{"formula": "CuAu-ordered GaAlN2", "sg": "P-4m2", "observed": "Al0.5Ga0.5N (alloy, P63mc): electronic permittivity 4.4 (film, in the basal plane, infrared ellipsometry)", "xc": "PBEsol", "lowest optical phonon at the zone centre (negative if imaginary) [cm⁻¹]": 252.3, "mean electronic relative permittivity": 5.208}
{"formula": "LuPrSn6", "sg": "P4/mmm", "xc": "SevenNet-0 (machine-learned potential)", "lowest optical phonon at the zone centre (negative if imaginary) [cm⁻¹]": 11.99}
{"formula": "ordered Ga₀.₅Al₀.₅As", "sg": "P3m1", "xc": "SevenNet-0+D3(BJ) (machine-learned potential)", "lowest optical phonon at the zone centre (negative if imaginary) [cm⁻¹]": 73.17}
{"formula": "ordered Mg₀.₅Zn₀.₅O", "sg": "Pmc2₁", "case": "-2% strain applied along the [100] axis", "xc": "rigid-ion Morse (force field)", "lowest optical phonon at the zone centre (negative if imaginary) [cm⁻¹]": 90.30}